Calculated properties

monoclinic PbTi₃O₇ (P2₁/m), Pb-site Sn (Sn_Pb), substituted fraction x = 1/4 by GGA-PBEsol => theoretical largest E_g near the Fermi energy 1.487 eV, theoretical energy of the lowest unoccupied state relative to the highest occupied state 1.487 eV
monoclinic KFeAgF₆ (C2), neutral F vacancy defect (v_F) (site 2 of 3), 27-atom simulation cell by HISS => theoretical largest E_g near the Fermi energy 2.984 eV, theoretical energy of the lowest unoccupied state relative to the highest occupied state 2.984 eV, cell spin magnetic moment 13 μ_B, largest local magnetic moment (spin contribution) 4.261 μ_B
triclinic BiCrS₃ (P1̄) by HSE => theoretical largest E_g near the Fermi energy 1.101 eV, theoretical energy of the lowest unoccupied state relative to the highest occupied state 1.101 eV, largest local magnetic moment (spin contribution) 3.110 μ_B
Sr3V2O8 (R-3m), Ga substituting for V, 1 in 4 by MS1 => theoretical largest E_g near the Fermi energy 2.668 eV, theoretical energy of the lowest unoccupied state relative to the highest occupied state 0.000 eV; vs expt.: undoped Sr3V2O8 (R-3m): band gap = 3.45 eV (powder, 295 K, UV-visible diffuse reflectance)
monoclinic Li₅GaS₄ (P2₁/m), S-site I (I_S) (site 1 of 3), substituted fraction x = 1/16 by r2SCAN+D3(BJ)-ATM => theoretical largest E_g near the Fermi energy 2.160 eV, theoretical energy of the lowest unoccupied state relative to the highest occupied state 0.713 eV
tetragonal CuBS₂ (I4̄2d), Cu-site As (As_Cu), doped with 25% arsenic by HSE => theoretical largest E_g near the Fermi energy 1.676 eV, theoretical energy of the lowest unoccupied state relative to the highest occupied state 1.676 eV; vs expt.: undoped CuBS2 (I-42d): band gap = 3.61 eV (powder, UV-Vis diffuse reflectance)
trigonal Ba₂H₃Br (P3̄m1), Br-site S (S_Br), substituted fraction x = 1/9 by HSE (remark: doubtful: the k-mesh, or the interpolation on it, may be too coarse) => theoretical largest E_g near the Fermi energy 2.725 eV, cell spin magnetic moment 1 μ_B, largest local magnetic moment (spin contribution) 0.039 μ_B
monoclinic Hg₂Zn₂S₃Se (Pm), neutral Zn vacancy defect (v_Zn) (next to 3 S and 1 Se), 32-atom simulation cell by HSE => theoretical largest E_g near the Fermi energy 1.296 eV, theoretical energy of the lowest unoccupied state relative to the highest occupied state 0.000 eV
rhombohedral CoB₂SnO₆ (R3̄), O-site P (P_O), substituted fraction x = 1/18 by HSE => theoretical largest E_g near the Fermi energy 2.214 eV, theoretical energy of the lowest unoccupied state relative to the highest occupied state 2.214 eV, cell spin magnetic moment 8 μ_B, largest local magnetic moment (spin contribution) 2.764 μ_B
tetragonal AcZn₂VN₄ (I4̄2m) by r2SCAN0 => theoretical largest E_g near the Fermi energy 3.377 eV, theoretical energy of the lowest unoccupied state relative to the highest occupied state 3.377 eV
Hg2Zn4STe5 (P1) by HSE => theoretical largest E_g near the Fermi energy 1.070 eV, theoretical energy of the lowest unoccupied state relative to the highest occupied state 1.070 eV
tetragonal Al₃N₂P (I4̄m2) by HSE => theoretical largest E_g near the Fermi energy 0.907 eV, theoretical energy of the lowest unoccupied state relative to the highest occupied state 0.907 eV
stibioclaudetite (SbAsO₃), Sb-site Si (Si_Sb), substituted fraction x = 1/8 by rVV10 => theoretical largest E_g near the Fermi energy 1.360 eV, theoretical energy of the lowest unoccupied state relative to the highest occupied state 1.360 eV
α-cristobalite SiO2 (P41212), Pd substituting for Si, 1 in 8 by TASK => theoretical largest E_g near the Fermi energy 4.119 eV, theoretical energy of the lowest unoccupied state relative to the highest occupied state 0.300 eV; vs expt.: undoped SiO2 (amorphous): band gap = 8.9 eV (approximate)
monoclinic CsClF₂ (C2/m), Cl-site S (S_Cl), substituted fraction x = 1/8 by LC-ωPBE (remark: doubtful) => theoretical largest E_g near the Fermi energy 8.159 eV
B-type Lu₂O₃ by HSE => theoretical largest E_g near the Fermi energy 5.718 eV, theoretical energy of the lowest unoccupied state relative to the highest occupied state 5.718 eV; vs expt.: Lu2O3 (Ia-3): band gap = 5.5 eV (optical edge)